Compound	Space group	System	Method	Volume [A^3/atom]	observed
Sc3AlO6	Cm, No. 8	under uniaxial strain of -1.6% in the [010] direction	PET-OMAD-S (machine-learned potential)	11.0	-
L12 CoPd3	-	-	PBEsol	13.7	-
B2Al3As3Sb2	R3m, No. 160	-	PBEsol	21.1	-
MgZn3Te4	I-42m, No. 121	under uniaxial strain of +0.8% in the [110] direction	PET-MAD-S 1.6 (machine-learned potential)	29.8	-
SnSi2	P3m1	-	PET-OMat-S (machine-learned potential)	25.2	-
AlRh2	I4/mmm, No. 139	-	MACE-MPA-0 (machine-learned potential)	13.9	-
Pb2ZrTiO6	Pmm2	-	SCAN	13.7	-
GeSc2Te4	I-4m2, No. 119	-	PBEsol	27.9	-
YSc2AlN4	I-4m2, No. 119	-	PBE	11.8	-
Zr3Mn2Ni6	Pmmn, No. 59	-	PBE	14.1	-
anhydrite II (anhydrous calcium sulfate)	-	-0.5% isotropic strain within the (100) plane	PET-OMAD-S (machine-learned potential)	12.5	unstrained CaSO4 (Cmcm): volume = 12.73 Å³/atom (diffraction)
ScGa3O6	Cm, No. 8	-	LDA	10.9	-
rutile magnesium difluoride	-	-	PBEsol+D3(BJ)	10.8	volume = 10.73 Å³/atom (diffraction)
RuO2	Pa-3	-	GFN1-xTB (tight binding)	9.7	RuO2 (P42/mnm): volume = 10.46 Å³/atom (diffraction)
stishovite (SiO2)	P42/mnm	+3% uniaxial strain along [110]	BKS (force field)	7.8	unstrained SiO2 (P42/mnm): volume = 7.75 Å³/atom (diffraction)
Ni3Ag3Sn2	Pmm2, No. 25	-	PBEsol	15.2	-
NiAs-type SnCu	-	-	PBEsol	18.3	volume = 19.33 Å³/atom (diffraction)
Zr3Al3C5	P63/mmc, No. 194	-1% isotropic strain within the (0001) plane	PBEsol	11.8	-
TiMoAl2	Pmmm, No. 47	at a pressure of 3 GPa	EAM (force field)	16.8	-
Sr2SnTiO6	I4/m, No. 87	-	r²SCAN	12.6	-
Eu3Pd4Ag2Sb5	Pmmn, No. 59	-	PBE+U	24.0	-
MgScGaO4	Imma	-	LDA	11.0	-
V7Fe2Au2Ga	Pmmm, No. 47	-	PBE	13.8	-
InAlP2	P-4m2, No. 115	-	PBE	23.4	-